formula	space group	system	experiment	functional	calculated smallest direct gap [eV]
LuBiIn2O6	P-3m1, #164	-	-	r²SCAN	2.334
Zr2GeO6	P-3m1, #164	on the lattice of Zr2NbO6	-	SCAN	2.519
SnC2O6	C222, #21	-	-	PBEsol+D3(BJ)	1.955
Nb2O5	P2/m, #10	-	Nb2O5 (orthorhombic T-phase, Pbam): band gap = 3.42 eV (powder, UV-vis spectroscopy)	HSE06@PBE	4.319
cubic CaZrO3	Pm-3m	-	-	PBE	3.648
TiSiO4	Cmmm	+0.8% biaxial strain in the (010) plane	-	GW (G₀W₀@PBE)	2.768
Al2O3	R3m, #160	+2.4% uniaxial strain along [0001], other dimensions held	unstrained Al2O3 (α (sapphire), R-3c): band gap = 8.8 eV	HSE06@PBE	5.598
PbSn4Te5	I4/mmm, #139	-	-	HSE06	0.200
Mg2LaTaO6	R-3, #148	-1% biaxial strain in the (0001) plane	-	HSE06@PBE	6.383
W3MoO12	Pmm2	+1.6% biaxial strain in the (001) plane, other dimensions held	-	HSE06	1.397
Pb2SnTi3O9	P-3m1	-	-	PBE+U	1.771
Ba2YCu5S6	C2/m, #12	-	-	HSE06	2.134
ZrSn2Si3O12	P1, #1	-	-	mBJ	4.334
ordered K0.8Na0.2Cl	I4/mmm, #139	at 4 GPa	-	PBE0	7.496
Si2N2O	Imm2, #44	-	-	PBE	4.698
Sn3S2Se4	R3	at 1.5 GPa	-	GW (G₀W₀@PBE)	1.268